DFT results

| compound | space group | system | method | remark | result | expt. |
|---|---|---|---|---|---|---|
| SbSiTe3 | R-3 | gap: HSE06, wavelength: 589, thickness: 500 | an independent-particle absorption spectrum with spin-orbit coupling (r²SCAN, with HSE06's shift) | - | computed absorption onset offset E_onset − Eg including SOC 0.17 eV; refractive index at 589 nm including spin-orbit coupling 4.36; birefringence Δn at 589 nm including spin-orbit coupling 0.118 | - |
| Na2ZnSiTe4 | #121 | - | DFT-HSE06 | - | computed band gap 1.22 eV | - |
| NiSbO4 | #109 | - | DFT-r2SCAN | - | volume-normalized absorption cross-section of a small spherical particle in water, averaged over λ = 400–700 nm 10.9 μm² per μm³ | - |
| BaAu2P4 | #70 | - | perturbation theory (r²SCAN) | - | high-frequency dielectric constant used as input to AMSET 11.3 | - |
| Ca5P8 | #12 | - | DFT-r2SCAN | - | D_calc 2.54 g/cm3; ΔE vs. competing phases -43 meV atom⁻¹; atomisation energy per atom 3.97 eV/atom | - |
| Li2BaSiTe4 | #121 | - | DFT-HSE06 | - | average volume per atom 31.6 A^3/atom | - |
| CdSbS2Br | C2/m | - | DFT-HSE06 | - | computed Eg (direct) 2.38 eV | - |
| rock-salt MgSe | #225 | - | AMSET without the carriers' screening of phonons (r²SCAN's bands fitted to HSE06's, with spin-orbit coupling) | - | n-type carrier mobility at 900 K computed with AMSET 16 cm²/Vs; AMSET power factor at 900 K and optimal electron doping 9.9 μW/(cm K²); AMSET-predicted Seebeck coefficient α at 900 K for 10¹⁹ cm⁻³ electron doping -375 uV/K; peak n-type ZT at 900 K with an assumed lattice thermal conductivity 0.56; AMSET electron mobility along the second-best axis at 900 K 16 cm²/Vs; polar optical phonon scattering rate of electrons in the pure crystal at 900 K 345.2 per ps | - |
| MAX-phase V2GeC | - | - | DFT-r2SCAN | - | intermediate principal plasma energy normalized to the largest 1; solar-weighted absorptance of a planar surface 44 %; visible light transmission (VLT) at 200 nm film thickness 0.00 %; plasmonic figure of merit −ε′/ε″ at 555 nm 0.00; spectral reflectance at 555 nm 50 %; difference in %R between polarizations (λ = 555 nm) 15 points | - |
| Er3Ni3Cu | #63 | - | DFT-r2SCAN | - | D_calc 9.96 g/cm3; ΔE vs. competing phases 3 meV atom⁻¹; density of states at the Fermi level 0.55 per eV per atom | - |
| HP-LaPdSn | - | - | Eliashberg theory (on r²SCAN's linear response, with PBEsol's spin-orbit correction) | - | electronic heat capacity coefficient calculated with r2SCAN, after any correction for spin-orbit interaction 2.03 mJ/(mol K²); anisotropic Migdal–Eliashberg critical temperature Tc (r²SCAN, SOC-corrected where applicable) 0.0 K; λep (r2SCAN, with any SOC correction) 0.17; Tc (iso. Eliashberg, r2SCAN, incl. any SOC correction) 0.0 K; twice the first moment of the Eliashberg function α²F(ω) 22.8 meV²; logarithmic average phonon frequency ω_log in r2SCAN, including any spin-orbit correction 10.5 meV | - |
| Hf2ZnC | #194 | - | DFT-r2SCAN | - | D_calc 11.07 g/cm3; ΔE vs. competing phases 99 meV atom⁻¹; atomisation energy per atom 6.06 eV/atom; density of states at the Fermi level 0.43 per eV per atom | - |
| Hf3SnO8 | #2 | - | TASK | - | computed band gap 4.77 eV | - |
| AgCuHgGeTe4 | #82 | - | DFT-HSE06 | - | computed Eg (direct) 0.21 eV | - |
| CuMg14ZnO16 | Cmmm | - | r²SCAN+U | - | heat of formation -2.81 eV/atom | - |
| Pd3Pb2S2 | #199 | - | r²SCAN+rVV10 | - | net transport spin polarization along the majority-spin direction 0.00 %; Fermi velocity (RMS average) 2.58 10⁵ m/s; minimum directional plasma frequency 1.85 eV; ρλ figure of merit 41.3 10⁻¹⁶ Ω m²; best-axis ρλ product 41.3 10⁻¹⁶ Ω m²; resistivity–mean free path product along the least favorable axis 41.3 10⁻¹⁶ Ω m² | - |
| GeSiO4 | #152 | wavelength: 193, thickness: 2000, diameter: 80, bias: 5, gap: HSE06, bands: semilocal, hole mobility: 0.7, shift: -0.81 | AMSET (on r²SCAN's bands) | with an input set by hand | μn (photodiode) 76.3 cm²/Vs | - |
| LaZnPO | #129 | - | AMSET without the carriers' screening of phonons (r²SCAN's bands fitted to HSE06's, with spin-orbit coupling) | - | AMSET hole drift mobility at T = 600 K 12 cm²/Vs; maximum p-type power factor at 600 K from AMSET 11.7 μW/(cm K²); p-type Seebeck coefficient S (10¹⁹ cm⁻³, 600 K, AMSET) 419 uV/K; figure of merit zT at 600 K and optimal hole doping, using an assumed value of κl 0.47; second-best-axis μp at 600 K computed with AMSET 17 cm²/Vs; polar optical phonon scattering rate of holes in the pure crystal at 600 K 212.6 per ps | - |
| KInBr4 | Pnna | - | r²SCANh | - | magnetization M 0.00 μ_B/atom | - |
| Ce2Tc | #62 | - | DFT-r2SCAN | - | heat of formation -0.12 eV/atom | - |
| SmMn6Sn4Ge2 | P6/mmm | j: 0.6, double counting: fixed, bands: r2scan, kelvin: 600 | r²SCAN+DMFT at 600 K with J = 0.6 eV and a fixed double counting, paramagnetic, with an assumed rate for phonons | - | DMFT resistivity in the paramagnetic state at 600 K 220 μΩ-cm; paramagnetic DMFT Seebeck coefficient at 600 K -6 uV/K | - |
| orthorhombic SrPbO3 | #62 | - | DFT-HSE06 | - | computed Eg (direct) 1.38 eV | band gap = 1.76 eV (optical) |
| TlMn2Se4 | #10 | - | DFT-r2SCAN | - | heat of formation -0.66 eV/atom | - |
| CaMgBi2 | #129 | - | r²SCAN+rVV10 | - | plasma frequency along the a axis 5.82 eV; unscreened plasma frequency along b 5.82 eV; Drude plasma frequency for E ∥ c 0.52 eV; intraband plasma frequency maximised over crystal directions 5.82 eV | - |